{"compound": "stannic selenide", "system": "neutral tin-on-selenium antisite defect (SnSe) in a sheet, under +0.5% of biaxial strain in its plane, 36-atom cell, Se-rich", "method": "PET-OMat-S+D3(BJ) (machine-learned potential)", "energy of formation [eV]": 1.62}
{"compound": "Pt₂STe₃", "space_group": "No. 156", "method": "r²SCAN+rVV10", "density of states within about 0.4 eV of the Fermi energy [states/eV per atom]": 0.325}
{"compound": "cadmium dichloride", "space_group": "No. 115", "system": "2D sheet, 5 layers", "method": "DFT (LDA)", "electron effective mass m* [m_0]": 0.34}
{"compound": "MgHgSeTe", "space_group": "P3m1", "system": "Al substituting for Mg, 25% Al", "method": "WC", "calculated occupied-unoccupied gap [eV]": 0.000}
{"compound": "MoWSe₂Te₂", "space_group": "No. 187", "method": "PBE0@PBE", "calculated widest DOS gap near the Fermi level EF [eV]": 1.901, "calculated occupied-unoccupied gap [eV]": 1.901}
{"compound": "thorium hafnium oxide (ThHf₂O₆)", "space_group": "No. 162", "system": "nitrogen incorporated on the oxygen sublattice (NO), 16.7% N", "method": "r²SCAN+D3(BJ)-ATM", "total spin moment ms of the cell [μ_B]": 1, "largest single-site spin moment (m_max) [μ_B]": 0.659}
{"compound": "cadmium metatitanate", "space_group": "No. 161", "method": "DFT-PBEsol", "volume per atom [Å3/atom]": 11.2, "lab value": "CdTiO3 (Pna21): volume = 11.03 Å³/atom (diffraction)"}
{"compound": "BiSbBr₆", "space_group": "No. 5", "system": "2D sheet, 1 layer", "method": "vdW-DF-cx", "cleaving energy [J/m^2]": 0.21}